crystal  symmetry  method  volume per atom [Å³ per atom]  measured
LiLu2O2(BO3)  Pbam  HSE06 hybrid DFT  11.9  -
AlZrTe  P4/nmm  r2SCAN+rVV10  22.2  -
NaHoF4  I4/mcm  r2SCAN0  12.8  -
Ta2O3Cl3  P4/mmm  HSE06 hybrid DFT  30.2  -
ScAlTiO5  Amm2  r2SCAN meta-GGA  11.3  -
LiAl(CN2)2  I-42d  B3LYP  13.0  -
WFe2B2  P4/mbm  r2SCAN meta-GGA  9.7  -
Na2MgMnF6  Pna2_1  r2SCAN+U  11.9  -
AlTi4Si2N8  R3m  DFT (PBEsol)  9.9  -
NiMnO3  R3c  r2SCAN+U  9.4  -
pyrochlore Pb2Ta2O7  Fd-3m  r2SCANh  13.9  -
CuMn3Se4  P-43m  r2SCAN meta-GGA  23.8  -
K3As6P  P4_1  r2SCAN+rVV10  30.5  -
pyrochlore yttrium dititanate  -  HSEsol  11.3  volume 11.70 Å³/atom (293 K, diffraction)
Li5Si3B12  I-4m2  r2SCAN meta-GGA  11.6  -
Na6Pd3TeS5  Cm  rev-vdW-DF2  21.7  -